Calculated properties

With r2SCAN, we obtain for Cu2Sb-type MnAlGe (+1% uniaxial deformation along [001]) a magnetic moment of 0.8 μB per atom. In the lab, MnAlGe (P4/nmm) shows a net moment of 0.567 μB/atom (extrapolated to 0 K, by magnetisation measurements, on a single crystal).
Calculations on CrFeCoPb [F-43m, No. 216] with r2SCAN yield a volume per atom of 14 A^3/atom.
Calculations on Cu3AlS4 [I-42m, No. 121] (+2.25% uniaxial deformation along [001]) with PET-MAD-S 1.6 (machine-learned potential) yield a lowest optical phonon frequency at Γ (imaginary shown as negative) of 93.95 1/cm.
With HSE06, we obtain for Sc4S3O4 [Amm2, No. 38] a ΔE_f of -2.9 eV per atom.
With PBEsol, we obtain for Bi2Se2Te [I4/mmm, No. 139] a ΔE_f of -0.1 eV per atom. In the lab, Bi2Se2Te (R-3m) shows a formation enthalpy of -128 kJ/mol.
With PBEsol, we obtain for cubic Mn2FeGa (remark: doubtful) a DOS near E_F (about ±0.2 eV) of 0.972 states/eV per atom, a mean magnitude of the group velocity on the Fermi surface of 1.333 10⁵ m/s, an electron spin polarization in an energy window around E_F of 88.63 % and a highest spin moment of any atom of 2.530 μB.
Calculations on Cd2GeSiAs4 [I-4, No. 82] with TASK yield a calculated band gap of 1.1 eV.
Calculations on NbP2 [C2/m, No. 12] with r2SCAN+rVV10 yield a volume per atom of 16 A^3/atom.
Calculations on Cs2CaI3Cl [Immm, No. 71] with LDA (remark: doubtful: it includes the strain energy of another functional's geometry) yield a ΔE_f of -2.0 eV per atom.
Calculations on Ba2SrCl6 [P-62m] (+3% shear strain between [1-100] and [0001]) with LDA yield a calculated band gap of 4.2 eV.
Calculations on BaBi2O6 [P-31m, No. 162] with PBEsol yield a one-third of the trace of the high-frequency dielectric tensor of 4.386, a Tr(κ_L)/3 at 300 K of 3.548 W m-1 K-1, a κ_lat ⊥ c at 300 K of 4.144 W m-1 K-1, a lattice thermal conductivity in the c direction at 300 K of 2.356 W m-1 K-1, a κ_l,avg (300 K, no isotope scattering) of 3.553 W m-1 K-1 and a long-wavelength index of refraction (isotropic average) of 2.094.
Calculations on Cs2PbCl6 [P-3m1, No. 164] with mBEEF yield a ΔE_f of -1.6 eV per atom.
With evGW0@r2SCAN, we obtain for Al5C3N [P63mc] (-1.5% biaxial strain in the (10-10) plane) a calculated band gap of 1.5 eV. Experimentally, unstrained Al5C3N (alloy, P63/mmc) has a band gap of 2.2 eV.
With PBEsol, we obtain for Cd3ZnSe3Te [Pm, No. 6] a reciprocal of the direction-averaged inverse hole effective mass of 0.177 m0, a modulus of rigidity (Hill average) of 16.79 GPa, a Young's modulus E in the Hill approximation of 45.43 GPa, a ν_H of 0.353 and a v_L (polycrystal) of 3.604 km/s.
Calculations on HfZrTaNbGe2 [C2/c, No. 15] with PBEsol yield a v_L (polycrystal) of 4.891 km/s, a transverse wave speed c_T in a polycrystalline solid of 2.549 km/s and a Debye temperature derived from elastic moduli of 323.9 K.
With r2SCAN, we obtain for Rh4NiRuAl6 [I4/mmm] a volume per atom of 13 A^3/atom.
Calculations on lime (CaO) with r2SCAN+D4 yield a volume per atom of 14 A^3/atom. Experiment gives CaO (Fm-3m) a volume of 13.92 Å³/atom (300 K, diffraction).
With r2SCAN, we obtain for ordered Hg0.25Cd0.75Se [P-43m, No. 215] (using the HgZn3Se4 cell parameters) (remark: without LO-TO splitting) a highest Γ-point phonon frequency of 249 1/cm.
Calculations on YScAl2N4 [R3m, No. 160] (ε_biax = -1.6% in the (10-10) plane) with r2SCAN yield a volume per atom of 10 A^3/atom.
Calculations on Heusler Co2FeSi (ε_biax = +0.75% in the (001) plane) with PBEsol yield a volume per atom of 11 A^3/atom.
Calculations on Ba2Ga2Al2Se7S [Cm, No. 8] with PBEsol yield a volume per atom of 28 A^3/atom.
Calculations on CdPb3Se4 [Pm-3m] with r2SCAN yield a density ρ of 7.798 g/cm³, a mean distance to the closest neighbouring atom of 3.035 angstrom, a lattice constant a of 6.069 angstrom, a mean Pb–neighbor distance (6 nearest neighbors) of 3.035 angstrom and a mean Cd–neighbor distance (6 nearest neighbors) of 3.035 angstrom.
With HSE06, we obtain for CsI3 [R-3m, No. 166] a ΔE_f of -1.0 eV per atom. In the lab, CsI3 (orthorhombic, Pnma) shows a formation enthalpy of -361 kJ/mol.
With optPBE-vdW, we obtain for ZrNbMo [P3m1, No. 156] a ΔE_f of 0.0 eV per atom.